{"compound": "Rb₂RuCl₄Br₂", "space_group": "I4/mmm, No. 139", "method": "HSE06", "max. atomic spin moment m_s [μ_B]": 1.564}
{"compound": "double perovskite La₂MnNiO₆ (010)", "space_group": "P2₁/c, No. 14", "system": "d_slab = 10.8 Å", "method": "r²SCAN", "max. atomic spin moment m_s [μ_B]": 2.746}
{"compound": "MoGe₂O₆", "space_group": "C2/c, No. 15", "method": "HSE06", "max. atomic spin moment m_s [μ_B]": 1.219}
{"compound": "Ni₂BiSbO₈", "space_group": "Imm2, No. 44", "method": "HISS", "max. atomic spin moment m_s [μ_B]": 1.149}
{"compound": "CuH₆N₂Br", "space_group": "C2/c, No. 15", "system": "Ge dopant on a N site (GeN), site fraction 1/12", "method": "r2SCAN+D3(BJ)", "max. atomic spin moment m_s [μ_B]": 0.248}
{"compound": "Sr3CaFePtO8", "space_group": "Amm2", "method": "HSE06", "max. atomic spin moment m_s [μ_B]": 3.600}
{"compound": "CsVMo₂O₈", "space_group": "P3̄m1, No. 164", "method": "v2-sregTM", "max. atomic spin moment m_s [μ_B]": 1.628}
{"compound": "Y₂Fe₃Si (101̄0)", "space_group": "P6₃/mmc, No. 194", "system": "d_slab = 13.2 Å", "method": "HISS", "remark": "doubtful: the result may have an error that comes from the set-up or the analysis", "max. atomic spin moment m_s [μ_B]": 3.019}
{"compound": "K₂MnI₅ (100)", "space_group": "I4mm, No. 107", "system": "d_slab = 8.3 Å", "method": "TM", "max. atomic spin moment m_s [μ_B]": 3.867}
{"compound": "InCrO3", "space_group": "Pnma", "method": "LDA+U", "remark": "not the ground state", "max. atomic spin moment m_s [μ_B]": 2.795, "measured": "ordered moment = 2.5 μB (for Cr, 1.5 K, neutron powder diffraction)"}
{"compound": "In₂Ga₃P₄Sb", "space_group": "P1, No. 1", "system": "neutral In vacancy (VIn) (site 1 of 2), 30-site supercell", "method": "r2SCAN+rVV10", "max. atomic spin moment m_s [μ_B]": 0.469}
{"compound": "magnesium boronitride", "space_group": "P6₃/mmc, No. 194", "system": "Cr dopant on a B site (CrB), site fraction 1/8", "method": "r2SCAN+rVV10", "remark": "doubtful: the result may have an error that comes from the set-up or the analysis", "max. atomic spin moment m_s [μ_B]": 2.222}
{"compound": "2H delafossite silver aluminium oxide", "system": "Nb dopant on an Ag site (NbAg), site fraction 1/8", "method": "r²SCAN", "remark": "doubtful", "max. atomic spin moment m_s [μ_B]": 0.811}
{"compound": "α-nickel(II) molybdate", "space_group": "C2/m, No. 12", "method": "PBEsol+SOC", "max. atomic spin moment m_s [μ_B]": 1.512, "largest orbital moment magnitude on any atom [μ_B]": 0.149, "measured": "ordered moment = 1.45 μB (for Ni, 1.5 K, neutron powder diffraction)"}
{"compound": "Ba3SrTa2O9", "space_group": "P-3m1", "system": "C substituting for O (6-fold site), 3.7% C", "method": "PBEsol", "remark": "doubtful: differences from other cells or methods may come from unequal k-meshes, smearings or other settings", "max. atomic spin moment m_s [μ_B]": 1.110}
{"compound": "Mn₂Cr₃AlS₈", "space_group": "R3̄m, No. 166", "method": "vdW-DF-cx", "max. atomic spin moment m_s [μ_B]": 4.217}
{"compound": "CdCl2-type cobalt dichloride", "system": "two-dimensional crystal, 1-layer", "method": "rev-vdW-DF2", "max. atomic spin moment m_s [μ_B]": 2.483}
{"compound": "KUF₆ (112̄0)", "space_group": "R3̄, No. 148", "system": "d_slab = 7.7 Å", "method": "LDA+U", "max. atomic spin moment m_s [μ_B]": 0.826}
{"compound": "rhombohedral LaGaO3", "space_group": "R-3c", "system": "W substituting for Ga, 1 in 8", "method": "r²SCAN", "remark": "doubtful", "max. atomic spin moment m_s [μ_B]": 1.486}
{"compound": "WMo₂VS₈", "space_group": "P6̄m2, No. 187", "method": "HISS", "max. atomic spin moment m_s [μ_B]": 1.160}
{"compound": "MnSbS₂Cl", "space_group": "Pnma, No. 62", "method": "PBEsol", "remark": "not the ground state", "max. atomic spin moment m_s [μ_B]": 4.309}
{"compound": "BaRhBiO6", "space_group": "P312", "system": "(11-20) surface, 8.1 Å film", "method": "r²SCAN", "max. atomic spin moment m_s [μ_B]": 0.434}